We ran PBE on Sn₂Ge₂SSe₃ (R-3m) and found that its volume per atom is 24.7 Å³/atom.

We ran PBEsol on PbSiGe₂ (Pmm2) (-0.8% uniaxial strain along [100]) and found that its volume per atom is 25.9 Å³/atom.

We ran PET-OMat-S (machine-learned potential) on Ta₄W₃ (R-3m) and found that its volume per atom is 17.8 Å³/atom.

We ran PBEsol on L10 PdFe (P4/mmm) and found that its volume per atom is 13.2 Å³/atom.

We ran r²SCAN on LaKSiS₄ (P2₁/m) and found that its volume per atom is 26.0 Å³/atom.

We ran PET-MAD-S 1.6 (machine-learned potential) on Suzuki phase MgLi₆F₈ (+2% biaxial strain in the (110) plane) and found that its volume per atom is 9.2 Å³/atom.

We ran PW91 on SnSrO₃ (Pm-3m) (at 10 GPa) and found that its volume per atom is 12.9 Å³/atom. Experimentally, SnSrO3 (Pnma) at ambient pressure has a volume of 13.07 Å³/atom (diffraction).

We ran MACE-MPA-0 (machine-learned potential) on Sc4C3N (Pm-3m) and found that its volume per atom is 12.6 Å³/atom.

When Hg₃SSe₂ (I-4m2) is calculated with PBEsol, the volume per atom is 27.8 Å³/atom.

We ran r²SCAN on GaScO₃ (Pm-3m) and found that its volume per atom is 13.1 Å³/atom.

When SnZrPb₂Se₆ (Cm) is calculated with r²SCAN, the volume per atom is 33.9 Å³/atom.

We ran PBE on Na6O2ClBr (P4/mmm) and found that its volume per atom is 19.1 Å³/atom.